{"compound": "orthorhombic ReMnB", "space_group": "Pnma", "method": "r²SCAN", "magnetic moment per atom [μ_B/atom]": 0.77}
{"compound": "rhombohedral CeSn4As5", "space_group": "R-3m", "method": "r²SCAN", "remark": "the magnetic order is undecided", "magnetic moment per atom [μ_B/atom]": 0.10}
{"compound": "Cr4Se4Cl3F", "space_group": "R3m", "method": "r²SCAN", "crystallographic density D_x [g/cm3]": 4.24, "signed distance to the hull of all other phases (positive above) [meV atom⁻¹]": 55, "atomization energy per atom [eV atom⁻¹]": 3.68}
{"compound": "rhombohedral EuBrF", "space_group": "R-3m", "method": "r²SCAN", "crystallographic density D_x [g/cm3]": 5.30, "signed distance to the hull of all other phases (positive above) [meV atom⁻¹]": 123, "atomization energy per atom [eV atom⁻¹]": 4.62}
{"compound": "Cs4MnSeCl4", "space_group": "P-4m2", "method": "r2SCAN+rVV10", "max. atomic moment [Bohr magnetons]": 4.16, "spontaneous magnetization [T]": 0.00, "lowest energy among non-FM spin configurations, referenced to FM [meV per magnetic atom]": -111}
{"compound": "cubic La3Au3Sb4", "space_group": "I-43d", "method": "HSE06 under pressure (with r2SCAN's cells and pressures)", "HSE06 volume deformation potential of the minimum direct band gap [eV]": -1.45}
{"compound": "rhombohedral Ni3Fe2Te2O12", "space_group": "R3", "method": "r²SCAN", "formation energy per atom [eV atom⁻¹]": -1.26}
{"compound": "tetragonal SmAuBi2", "space_group": "P4/nmm", "method": "the free ion's multiplets", "effective magnetic moment of the free f ion at 300 K [Bohr magnetons]": 1.6}
{"compound": "tetragonal MnInSb2", "space_group": "I-42d", "method": "r²SCAN", "mean atomic volume [Å3/atom]": 32.3}
{"compound": "Cs3H2", "space_group": "R32", "method": "r²SCAN", "formation energy per atom [eV atom⁻¹]": -0.15}
{"compound": "tetragonal CrSe", "space_group": "P4/nmm", "method": "GGA-PBEsol", "mean atomic volume [Å3/atom]": 18.5, "experimental value": "CrSe (P63/mmc): volume 17.69 Å³/atom (diffraction)"}
{"compound": "cubic Ba2FeH6", "space_group": "Fm-3m", "method": "r²SCAN", "mean atomic volume [Å3/atom]": 13.4}